Calculated properties

compound  space group  system  theory  remark  result  observed
ordered Hf0.25Ti0.75Ge0.5Si1.5  #3  -  MACE-MPA-0 (machine-learned potential)  -  E_f -0.47 eV per atom  -
WMoSe4  P-6m2  -0.75% uniaxial strain along [0001]  PBE+D3(BJ)  -  mean lateral strain ε_lat 0.047 %  -
YV2Fe4Si6  #63  -  PBE  -  a-axis lattice constant 8.025 Å; unit cell dimension b 17.25 Å; c 5.022 Å  -
Ba2TiPbO6  #38  -  r²SCAN+rVV10  -  volume 14.4 Å3/atom  -
Ga4As3P  P-43m  -  PBEsol  -  calculated energy band gap 0.73 eV  Ga4As3P (alloy, F-43m): band gap 1.72 eV (film, photoluminescence)
SnZn3O4  #156  -  PBE  doubtful: the gap is so narrow that the bands may be inverted  hole effective mass (harmonic mean over directions) 0.613 m_0  -
WO3  #113  +1.2% (001) biaxial strain  PBE  -  strain energy per atom 1.759 meV/atom; ⟨σ∥⟩ (tension positive) 1.548 GPa  -
BaSrCaMgSi2O8  #156  uniaxial strain ∥ [0001]: +1.5%  PBE  -  strain energy per atom 1.763 meV/atom; uniaxial stress σ (positive in tension) 2.984 GPa  -
ordered Ge0.5Sn0.5Ta2C2  #156  -  r2SCAN  -  volume 15.9 Å3/atom  -
VS2  #164  +3.6% (0001) biaxial strain  LDA  -  total DOS at the Fermi energy 0.991 states/eV per atom; avg. Fermi velocity vF 2.581 10⁵ m/s; ⟨σ∥⟩ (tension positive) 7.364 GPa  -
InGaO3  #161  -  SevenNet-l3i5 (machine-learned potential)  -  volume 11.5 Å3/atom  InGaO3 (P63/mmc): volume 11.42 Å³/atom (diffraction)
AuCuSn8  C222  -2% uniaxial strain along [100]  MACE-MPA-0 (machine-learned potential)  -  strain energy per atom 1.221 meV/atom; uniaxial stress σ (positive in tension) -0.766 GPa  -